Calculated properties

When BaOsSbO6 (P312) is calculated with r2SCAN, the maximum spin magnetic moment on a single atom is 2.136 μ_B and the median of the optical transition energies is 7.430 eV.
We ran HSE06 on VMnPd6 (P4/mmm) and found that its total magnetic moment per atom is 0.86 μ_B/atom.
We ran r2SCAN+D3(BJ)-ATM on C3H20N4O10 (Fmm2) and found that its volume is 7.8 Å³/atom. Measurements on it find a volume of 8.10 Å³/atom (diffraction).
We ran HSE06 on Ga2GeS5 (#63) and found that its calculated minimum direct band gap is 2.035 eV and its median of the optical transition energies is 5.824 eV.